Calculated properties

1. Be2ZnCdO4 (Pm), -1% uniaxial strain along [100]: DFT (PBE) electron band mass 0.31 m_0
2. YTaO4 (Pmn21): r2SCAN meta-GGA (remark: doubtful) hole eff. mass (directional harmonic avg.) 4.705 m_0
3. ZrSi4C5 (P3m1): PET-OMAD-S (machine-learned potential) minimum optical phonon frequency ω_min at the Γ point (imaginary modes negative) -34.42 cm⁻¹
4. θ-tantalum nitride (P-6m2): DFT (PBEsol) cell parameter a 2.924 Å, c-axis length 2.871 Å, density 15.23 g cm⁻³, average nearest-neighbour interatomic distance 2.216 Å [lab value: a = 2.933, c = 2.864 Å (WC type, formed under pressure); TaN (ε, hexagonal, P-62m): density = 13800 kg/m³]
5. SnGeBi2Te5 (Cm), +3.6% uniaxial strain parallel to [100]: DFT (PBEsol) cell parameter a 14.16 Å, lattice parameter b 6.169 Å, c-axis length 9.819 Å, density 6.955 g cm⁻³, average nearest-neighbour interatomic distance 2.951 Å, distance from germanium to the closest atom in its first coordination shell 2.833 Å
6. ScAlO3 (scandium aluminate) (R3c): DFT (PBEsol) hole eff. mass (directional harmonic avg.) 1.062 m_0
7. TiTaSi2 (Immm), biaxially strained by +1% in the (010) plane: DFT (PBE) longest Si bond length in the first coordination shell 2.971 Å, strain perpendicular to the (010) plane -0.871 %
8. half-Heusler lanthanum platinum bismuthide (F-43m): DFT (PBEsol) density 11.14 g cm⁻³, average nearest-neighbour interatomic distance 2.973 Å, cell parameter a 6.866 Å, La-site bond length averaged over the 4 nearest neighbours 2.973 Å [lab value: a = 6.83 Å]